[DFT-PBEsol] delta-Al3Ni2 (space group P-3m1), at 2 GPa: ρ(300 K) = 5.0 μΩ·cm
[DFT-PBEsol] tetragonal B1 C1 Ni1 Y1 (space group P4/nmm, tetragonal): ρ(300 K) = 15.8 μΩ·cm
[DFT-r2SCAN] hcp Mg (space group P6₃/mmc, hexagonal), -1.5% biaxial strain in the (0001) plane: ρ(300 K) = 4.0 μΩ·cm; vs observed: unstrained Mg (hcp, P63/mmc): resistivity = 4.45 μΩ cm (polycrystal, 293 K)
[DFT-r2SCAN] TaVN (space group P4/nmm): ρ(300 K) = 14.6 μΩ·cm
[DFT-PBEsol] rutile IrO₂, +2.4% biaxial strain in the (001) plane, other dimensions held: ρ(300 K) = 9.7 μΩ·cm; vs observed: unstrained IrO2 (P42/mnm): resistivity = 30 μΩ cm (295 K)
[DFT-PBEsol] rock-salt ZrN (space group Fm-3m): ρ(300 K) = 11.3 μΩ·cm; vs observed: resistivity = 13.6 μΩ cm (rock-salt, bulk, approximate)
[DFT-PBEsol] tetragonal Hf1 Mo1 Si4 (space group P4/mmm, tetragonal): ρ(300 K) = 20.3 μΩ·cm
[DFT-r2SCAN] trigonal Al2 Rh1 Ti1 (space group P3m1, trigonal) (remark: doubtful): ρ(300 K) = 114.7 μΩ·cm
[DFT-PBEsol] L1₁-ordered PtCu, at 10 GPa: ρ(300 K) = 2.8 μΩ·cm
[DFT-PBEsol] Pt, at 1.5 GPa: ρ(300 K) = 8.0 μΩ·cm; vs observed: Pt (Fm-3m) at ambient pressure: resistivity = 10.6 μΩ cm (wire)
[DFT-r2SCAN] tetragonal C2 Ta1 Zr1 (space group P4/mmm, tetragonal): ρ(300 K) = 20.4 μΩ·cm
[DFT-PBEsol] cubic Li1 Zr1 (space group Pm3̄m, cubic): ρ(300 K) = 34.4 μΩ·cm